First-principles data

At the r²SCAN level, a dilute In solute in W5InB18 (space group P3m1) shows a dopant solution energy of 4.60 eV, an E<sub>sol</sub>(dopant) at the solubility limit of 4.60 eV and a dopant relaxation volume of 7.4 Å^3.
At the r²SCAN level, a Ba<sub>4</sub>Nb<sub>2</sub>O<sub>9</sub>(0001) slab (space group P6<sub>3</sub>/m) shows an E<sub>vac</sub> − E<sub>VBM</sub> of 3.4 eV.
At the PBEsol level, LaNiO3 (space group R-3c) (remark: the magnetic order is undecided) shows a largest site-resolved magnetic moment of 0.12 μ_B, a μ<sub>0M</sub> of 0.03 T, an unsigned degree of spin polarisation at E<sub>F</sub> of 21 % and an energy by which FM order is favored over the best competing order of 1 meV per magnetic atom.
At the an estimate of Ce³⁺'s light (r²SCAN+U ΔSCF and a learned potential's force constants, scaled to measurement) level, SrMg<sub>3</sub>SiN<sub>4</sub> (space group I4<sub>1</sub>/a) shows an estimated Ce³⁺ 5d→4f emission energy of 2.31 eV.
At the r²SCAN+rVV10 level, Co<sub>2</sub>Nb<sub>4</sub>Se<sub>13</sub> (space group C2/m) shows an exfoliation energy normalised by in-plane area of 21.5 meV Å⁻² and an E<sub>exf</sub> (no vdW term) of 4.51 meV Å⁻².
At the r²SCAN+rVV10 level, NdMnSi2 (space group Cmcm) shows an elongation of the Wulff polyhedron of 1.03, an ECS flatness of 1.142, a dominant facet family's share of the equilibrium crystal shape (ECS) area of 41 %, a ⟨γ⟩_Wulff of 1.40 J/m^2, an energy of formation for a particle 5 nanometres in size of -0.465 eV per atom and a sphericity of the Wulff shape of 0.93.
According to r²SCAN+rVV10, Ag2AlBSe4 (space group I-4) has a B<sub>0</sub> of 70 GPa.
According to optB86b-vdW, Bi<sub>3</sub>InS<sub>6</sub> (space group R3m) has a volume per atom of 25 Å³ per atom.
According to HSE06, MnSn<sub>4</sub>Se<sub>5</sub> (space group I4) has a calculated band-gap energy of 0.8 eV.
At the r²SCAN level, HgZn<sub>2</sub>Se<sub>3</sub> (space group Cc) shows a B<sub>0</sub> of 60 GPa.
According to r²SCAN, a BiInS<sub>2</sub>(100) slab (space group P2<sub>1</sub>/m) has a surface formation energy of 0.3 J/m^2.
At the derived from HSE06, and from the study of self-trapping (r²SCAN, with the carrier's self-interaction removed), with any spin-orbit correction level, Ga<sub>4</sub>Al<sub>2</sub>O<sub>9</sub> (space group C2/m) shows a calculated conduction band minimum relative to the small hole polaron level, with any spin-orbit correction to E<sub>g</sub> of 2.82 eV.
At the r²SCAN level, Sc<sub>4</sub>AsS<sub>2</sub> (space group Cmcm) shows an elongation of the Wulff polyhedron of 1.04, an ECS flatness of 1.05, a dominant facet family's share of the equilibrium crystal shape (ECS) area of 50 %, a ⟨γ⟩_Wulff of 0.978 J/m^2, an energy of formation for a particle 5 nanometres in size of -1.519 eV per atom and a sphericity of the Wulff shape of 0.89.
According to r²SCAN, MgTiN<sub>2</sub> (space group R-3m) has an elongation of the Wulff polyhedron of 1.01, an ECS flatness of 1, a dominant facet family's share of the equilibrium crystal shape (ECS) area of 100 %, a ⟨γ⟩_Wulff of 1.21 J/m^2 and a sphericity of the Wulff shape of 0.81.
At the the study of a defect in DD-RSH-CAM (with r²SCAN's lattice and size correction) level, interstitial F in Mg3ZnO4 (space group Cm) shows a donor ionisation energy E<sub>C</sub> − E<sub>D</sub> calculated with DD-RSH-CAM of 3.35 eV, an acceptor charge transition level (CTL) of the defect above E<sub>V</sub> in DD-RSH-CAM of 3.08 eV and a min(E<sub>T</sub> − E<sub>V</sub>, E<sub>C</sub> − E<sub>T</sub>) for the deepest defect level in DD-RSH-CAM of 3.08 eV.
According to r²SCAN, a Rb<sub>2</sub>Zn<sub>3</sub>S<sub>4</sub>(123) slab (space group Ibam) has a surface formation energy of 0.3 J/m^2.
At the r²SCAN level, ZrFeSi (space group Pnma) (NSP calculation) shows a volume per atom of 15 Å³ per atom.
According to PBEsol, a Nd<sub>2</sub>CoGe<sub>2</sub>(001) slab (space group C2/m) (NSP calculation) has a surface formation energy of 1.0 J/m^2.
At the HSE06 level, BaSrMgWO<sub>6</sub> (space group F-43m) shows a calculated E<sub>g</sub> (direct) of 4.48 eV, a calculated band gap including spin-orbit coupling of 4.39 eV, a D<sub>calc</sub> of 6.84 g/cc and an E<sub>hull</sub> (compound itself excluded from the hull) of 10 meV per atom.
According to r²SCAN, a dilute Cu solute in Co8Pd (space group I4/mmm) has a solution energy of Cu of 0.19 eV, an E<sub>sol</sub>(Cu) at the solubility limit of 0.40 eV, a relaxation volume of the Cu solute of -4.1 Å^3 and a heat of solution at saturation minus that from the element of 0.21 eV.
At the r²SCAN+rVV10 level, the (13-1) surface of LiSnTe2 (space group C2/c) shows an electron work function of 4.9 eV.
At the r²SCAN level, a neutral vacancy on the S sublattice (V<sub>S</sub>) in Na<sub>5</sub>AgGe<sub>2</sub>S<sub>7</sub> (space group C2/c) (at the S-rich extreme) shows a formation energy of 1.5 eV.
According to r²SCAN, ZrCr<sub>47</sub>C<sub>48</sub> (space group P-62m) has a calculated band-gap energy of 0.0 eV.
At the r²SCAN+rVV10 level, KLi<sub>3</sub>Al<sub>4</sub>Se<sub>6</sub> (space group C2/m) shows a B<sub>0</sub> of 33 GPa.